C4H4Li2O6 (C2221): calculated and measured properties

Volume
- calculated, r2SCAN+rVV10: 9.27 Å³/atom
- measured: 9.54 Å³/atom (120 K, diffraction)